Simulation summary

Mn2Fe3Co6Ge [Immm, #71]
functional: DFT (r2SCAN)
volume: 11.5 Å³ per atom

Bi24TaAs7S48 [P1, #1]
functional: r2SCAN+rVV10
volume: 25.3 Å³ per atom

CuGaSiSe4 [I-4, #82]
functional: r2SCAN+rVV10
volume: 22.8 Å³ per atom

FeTh5Se4 [C2/m, #12]
functional: DFT (r2SCAN)
volume: 26.3 Å³ per atom

DyPd2Sn [Fm-3m, #225]
functional: DFT (r2SCAN)
volume: 19.1 Å³ per atom
observed: volume = 18.97 Å³/atom (diffraction)

Sb2S6O21 [P-1]
functional: HSE06+D3
volume: 13.4 Å³ per atom
observed: volume = 13.51 Å³/atom (diffraction)

platinum cobalt oxide delafossite
functional: DFT (r2SCAN)
volume: 10.2 Å³ per atom

langasite-type strontium niobium gallium silicate
functional: DFT (r2SCAN)
volume: 13.2 Å³ per atom

Pd4C [Pm-3m, #221]
functional: DFT (r2SCAN)
volume: 13.8 Å³ per atom

Co2TaSe2 [Pnma, #62]
functional: r2SCAN+rVV10
volume: 17.1 Å³ per atom

Sc17OsMo3O36 [P1]
functional: r2SCANh
volume: 11.2 Å³ per atom

K2Ti4O9 [C2/m]
functional: r2SCAN+rVV10
volume: 13.1 Å³ per atom

Ba2Pt10H [Cmm2, #35]
functional: DFT (r2SCAN)
volume: 18.2 Å³ per atom

MgRh2Sb [Fm-3m, #225]
functional: r2SCAN+rVV10
volume: 15.5 Å³ per atom

alpha-gallium germanium telluride
functional: optB88-vdW
volume: 28.8 Å³ per atom

Ba7YCu16O16 [I-42m, #121]
functional: r2SCANh
volume: 16.0 Å³ per atom

LaFeGeH [P4/nmm, #129]
functional: DFT (r2SCAN)
volume: 17.1 Å³ per atom

Rb3(SeH)Se [P21/c]
functional: r2SCAN+rVV10
volume: 33.6 Å³ per atom

Y2FeAl3 [R-3m, #166]
functional: DFT (r2SCAN)
volume: 19.4 Å³ per atom

TbNb6Sn6 [P6/mmm]
functional: DFT (r2SCAN)
volume: 21.4 Å³ per atom
observed: volume = 21.12 Å³/atom (293 K, diffraction)

BaGe(PO4)2 [P-3, #147]
functional: r2SCAN+rVV10
volume: 12.4 Å³ per atom
observed: BaGe(PO4)2 (C2/m): volume = 12.95 Å³/atom (293 K, diffraction)

α-ZnP2 [P43212]
functional: DFT (r2SCAN)
volume: 19.7 Å³ per atom
observed: volume = 19.82 Å³/atom (diffraction)

natrotantite (Na2Ta4O11)
functional: DFT (r2SCAN)
volume: 12.0 Å³ per atom
observed: volume = 11.99 Å³/atom (diffraction)

Mg5Hf3 [P-6m2, #187]
functional: r2SCAN+rVV10
volume: 22.3 Å³ per atom

GdCoGa2 [Cmcm, #63]
functional: DFT (r2SCAN)
volume: 17.4 Å³ per atom

La2Y2O [P4/mmm]
functional: r2SCAN+rVV10
volume: 26.5 Å³ per atom

La27Ir17Si [P1]
functional: DFT (r2SCAN)
volume: 26.9 Å³ per atom

InTe [I4/mmm]
functional: r2SCAN+rVV10
volume: 29.6 Å³ per atom
observed: InTe (Fm-3m): volume = 29.22 Å³/atom (diffraction)

KSmTe2 [R-3m]
functional: r2SCAN+rVV10
volume: 36.0 Å³ per atom

FeB-type zirconium monogermanide
functional: DFT (r2SCAN)
volume: 18.8 Å³ per atom

Zr2Ta2C3 [R-3m, #166]
functional: DFT (r2SCAN)
volume: 13.4 Å³ per atom

UMgPd6 [P4/mmm, #123]
functional: DFT (r2SCAN)
volume: 16.4 Å³ per atom